DFT results

With r²SCAN+rVV10, we obtain for Ru2NbTi (Fm-3m) a volume of 15.0 Å³ per atom. Experimentally, As2S3 (P21/c) has a volume of 23.38 Å³/atom (diffraction). Calculations on As2S3 (P2_1/c) with HSE06+D3 yield a volume of 21.8 Å³ per atom.